First-principles data

| compound | space group | case | theory | remark | ω_max(Γ) [cm⁻¹] | experiment |
|---|---|---|---|---|---|---|
| hexagonal-diamond Ge | P63/mmc | +1.5% [1-100]/[0001] shear strain | r2SCAN | without LO-TO splitting | 299 | unstrained Ge (4-layer polytype, P63/mmc): highest zone-centre phonon = 299 cm⁻¹ (powder, Raman) |
| SrTi2Si2 | P4mm | - | PET-OMat-S (machine-learned potential) | without LO-TO splitting | 408 | - |
| Al3NPAs | Imm2 | - | PET-OMAD-S (machine-learned potential) | without LO-TO splitting | 501 | - |
| ordered Ta0.5Nb0.5C | Pmm2 | fixed TaNbN2 cell | PET-OMat-S (machine-learned potential) | without LO-TO splitting | 575 | - |
| Mg3PAs | Pmm2 | - | PBEsol | without LO-TO splitting | 364 | - |
| t-HfO2 | - | uniaxial [001] strain of +1% | PBEsol | without LO-TO splitting | 667 | unstrained HfO2 (P21/c): highest zone-centre phonon = 773 cm⁻¹ (Raman scattering) |
| Si5CGe4 | Imm2 | - | GFN1-xTB (tight binding) | without LO-TO splitting | 600 | - |
| D03 Fe3Ga | - | - | PW91 | without LO-TO splitting | 270 | - |